GGA-PBEsol run on α-anhydrous beryllium sulfate, -1% uniaxial strain along [110] finished: volume = 11.8 Å³/atom; vs lab value: unstrained BeSO4 (I-4): volume = 11.59 Å³/atom (diffraction)
DFT-LDA run on ordered Si0.5Ge0.5 [P-3m1] finished: volume = 20.6 Å³/atom
GGA-PBEsol run on chalcopyrite zinc tin diphosphide, +0.8% biaxial strain in the (100) plane finished: volume = 22.5 Å³/atom
DFT-LDA run on elpasolite dipotassium sodium aluminum hexafluoride finished: volume = 12.3 Å³/atom; vs lab value: volume = 13.36 Å³/atom (diffraction)
r²SCAN run on Sc3YLa2O9 [P3m1] finished: volume = 13.2 Å³/atom
GGA-PBEsol run on carborundum [P3m1] finished: volume = 10.4 Å³/atom; vs lab value: SiC (R3m): volume = 10.33 Å³/atom (diffraction)
GGA-PBE run on disodium peroxide [P42/mmc] finished: volume = 16.6 Å³/atom; vs lab value: NaO (P-62m): volume = 12.48 Å³/atom (diffraction)
GGA-PBE run on Co5Sr2B4 [Fmmm] finished: volume = 12.2 Å³/atom
r²SCAN run on RhLaGe3 [I4mm], +2% biaxial strain in the (001) plane finished: volume = 20.3 Å³/atom
PET-OMAD-S (machine-learned potential) run on SnGeO4 [P2/c] finished: volume = 10.5 Å³/atom
r2SCAN+D3(BJ) run on HgF [I4/mmm] finished: volume = 18.0 Å³/atom; vs lab value: volume = 18.25 Å³/atom (diffraction)
SevenNet-0 (machine-learned potential) run on GaMn3 [Pm-3n] finished: volume = 11.6 Å³/atom
GGA-PBEsol run on Zn4Mn3W [P4/mmm] finished: volume = 13.3 Å³/atom
GGA-PBEsol run on rock-salt YAs [Fm-3m] finished: volume = 23.8 Å³/atom; vs lab value: volume = 24.21 Å³/atom (diffraction)
GGA-PBE run on BiFeO3 [R3m] finished: volume = 13.3 Å³/atom; vs lab value: BiFeO3 (R3c): volume = 12.47 Å³/atom (295 K, diffraction)
GFN1-xTB (tight binding) run on MnP-type nickel monosilicide [Pnma], +0.8% biaxial strain in the (001) plane (remark: doubtful: it relaxed to a cell whose proportions differ from the given one's by over 8%) finished: volume = 14.0 Å³/atom; vs lab value: unstrained NiSi (Pnma): volume = 12.09 Å³/atom (diffraction)